Simulation summary

DFT (LDA) predicts that TiRu2Si in Fm-3m has a density of states within about 0.2 eV of the Fermi level of 0.036 states/eV per atom.
DFT (r2SCAN) predicts that Ga2 V1 Zn1 in I-4m2, no. 119 (-1.2% uniaxial strain along [001]) has a density of states within about 0.2 eV of the Fermi level of 0.471 states/eV per atom, a mean Fermi velocity of 3.927 10⁵ m/s, an energy relative to the unstrained cell of 1.326 meV/atom and a uniaxial stress, positive in tension of -2.547 GPa.
DFT (LDA) predicts that Ga1 Pt2 Sc1 in Cmcm, no. 63 has a density of states within about 0.2 eV of the Fermi level of 0.453 states/eV per atom.
PBEsol+SOC gives L10 CoPt in P4/mmm, no. 123 (+1% uniaxial strain along [001]) a density of states within about 0.2 eV of the Fermi level of 1.117 states/eV per atom, a largest spin moment on one atom of 1.780 μB and a largest orbital moment on one atom, in size of 0.092 μB. Experimentally, CoPt (P4/mmm) has an ordered moment of 1.7 μB (for Co, on a powder).
DFT (r2SCAN) gives Cu1 P1 Pt1 Te2 in Cmc21, no. 36 (+2% biaxial strain in the (100) plane) a density of states within about 0.2 eV of the Fermi level of 0.251 states/eV per atom, an energy relative to the unstrained cell of 8.367 meV/atom and a mean in-plane stress, positive in tension of 2.998 GPa.
DFT (r2SCAN) gives Ag1 Cu7 in P-6m2, no. 187 (-0.75% biaxial strain in the (10-10) plane) a density of states within about 0.2 eV of the Fermi level of 0.323 states/eV per atom, an energy relative to the unstrained cell of 0.851 meV/atom and a mean in-plane stress, positive in tension of -1.435 GPa.
DFT (LDA) gives As2 Ba1 Cu4 in R-3m, no. 166 (+1.6% biaxial strain in the (0001) plane) a density of states within about 0.2 eV of the Fermi level of 0.211 states/eV per atom.
MS1 gives Ni1 Pt1 in Pmma, no. 51 (at 6 GPa) a density of states within about 0.2 eV of the Fermi level of 0.636 states/eV per atom, a mean Fermi velocity of 4.022 10⁵ m/s, a spin polarisation near the Fermi level of -34.70 % and a largest spin moment on one atom of 1.114 μB. Measurements on Ni0.5Pt0.5 (alloy, Fm-3m) at ambient pressure find an ordered moment of 0.28 μB (for Ni, magnetic diffuse neutron scattering).
DFT (PBEsol) gives Mo1 O6 V2 in P-31m, no. 162 (on the lattice of Nb2MoO6) a density of states within about 0.2 eV of the Fermi level of 0.405 states/eV per atom, a spin polarisation near the Fermi level of 87.33 % and a largest spin moment on one atom of 1.417 μB.
mBEEF predicts that C1 Fe2 Sn1 W1 in P4/mmm, no. 123 (-2% biaxial strain in the (001) plane) has a density of states within about 0.2 eV of the Fermi level of 0.537 states/eV per atom, a spin polarisation near the Fermi level of -57.19 % and a largest spin moment on one atom of 2.069 μB.
DFT (r2SCAN) predicts that Hg1 V8 in I4/mmm, no. 139 has a density of states within about 0.2 eV of the Fermi level of 1.115 states/eV per atom.
DFT (r2SCAN) gives C1 N3 Nb2 Ta2 in Cm, no. 8 (-1% uniaxial strain along [100]) a density of states within about 0.2 eV of the Fermi level of 0.313 states/eV per atom, an energy relative to the unstrained cell of 1.870 meV/atom and a uniaxial stress, positive in tension of -5.460 GPa.
DFT (LDA) gives D03 Mn3Ga (at 1.5 GPa) a density of states within about 0.2 eV of the Fermi level of 1.172 states/eV per atom, a mean Fermi velocity of 1.673 10⁵ m/s, a spin polarisation near the Fermi level of 80.35 % and a largest spin moment on one atom of 1.926 μB. Measurements on Mn3Ga (I4/mmm) at ambient pressure find an ordered moment of 3 μB (powder, for Mn, neutron diffraction).
DFT (PBEsol) predicts that VReSe2Te2 in P-6m2 has a density of states within about 0.2 eV of the Fermi level of 0.586 states/eV per atom, a spin polarisation near the Fermi level of -26.68 % and a largest spin moment on one atom of 1.053 μB.
AM05 predicts that Au1 W3 in Pm-3n, no. 223 (+1.6% uniaxial strain along [111]) (remark: doubtful) has a density of states within about 0.2 eV of the Fermi level of 0.622 states/eV per atom.
DFT (PBEsol) predicts that La4RhLi3 in Pmm2 has a density of states within about 0.2 eV of the Fermi level of 1.077 states/eV per atom, a shear modulus (Hill average) of 8.82 GPa, a Young's modulus (Hill average) of 23.62 GPa, a Poisson's ratio (Hill average) of 0.339, a longitudinal speed of sound in a polycrystal of 2.640 km/s and a transverse speed of sound in a polycrystal of 1.302 km/s.
DFT (PBEsol) gives FePt4Ni4 in I4/mmm a density of states within about 0.2 eV of the Fermi level of 0.928 states/eV per atom, a spin polarisation near the Fermi level of -30.23 % and a largest spin moment on one atom of 3.008 μB.
DFT (r2SCAN) gives Ag1 Cu1 Ge1 Te4 Zn1 in I-4, no. 82 (+1% biaxial strain in the (001) plane) a density of states within about 0.2 eV of the Fermi level of 0.071 states/eV per atom, an energy relative to the unstrained cell of 0.968 meV/atom and a mean in-plane stress, positive in tension of 0.537 GPa.
AM05+SOC gives Co1 Pd1 Pt2 in P4/mmm, no. 123 a density of states within about 0.2 eV of the Fermi level of 1.459 states/eV per atom, a largest spin moment on one atom of 1.899 μB and a largest orbital moment on one atom, in size of 0.118 μB.
DFT (LDA) gives Cr3 V2 in I4/mmm, no. 139 a density of states within about 0.2 eV of the Fermi level of 0.648 states/eV per atom.
rev-vdW-DF2 gives Au3 Cu3 Sn2 in Pmmm, no. 47 a density of states within about 0.2 eV of the Fermi level of 0.350 states/eV per atom.
hybrid DFT (HSE06) gives Mg4Au3Sn in R-3m a density of states within about 0.2 eV of the Fermi level of 0.241 states/eV per atom.
rMGGAC predicts that Au1 S1 Sb1 in C2/m, no. 12 has a density of states within about 0.2 eV of the Fermi level of 0.210 states/eV per atom.
AM05 predicts that Pt5 Yb1 in P6/mmm, no. 191 (remark: doubtful: the average over energy may be far from the value at the Fermi level itself, and can even change the other way) has a density of states within about 0.2 eV of the Fermi level of 3.466 states/eV per atom.